compound  space group  functional  compression modulus [GPa]  observed
fcc Au  -  optB86b-vdW  159  bulk modulus 173 GPa (fcc)
La6AlSn  P4/mmm  PBE  43  -
Fe2CoPd  P4mm  MACE-MPA-0 (machine-learned potential)  169  -
Zn5S2SeTe2  C222, orthorhombic  MACE-MPA-0 (machine-learned potential)  52  -
ZrTi7N8  P2/m  MACE-MPA-0 (machine-learned potential)  248  -
L10 FePt  P4/mmm, tetragonal  PBE  204  FePt (L1_0 tetragonal, P4/mmm): bulk modulus 231 GPa (300 K, high-pressure synchrotron powder XRD)
B1 ZrC  -  PBEsol  237  bulk modulus 206 GPa (298 K)
hafnium titanium nitride (HfTiN2)  P-6m2, hexagonal  MACE-MPA-0 (machine-learned potential)  261  -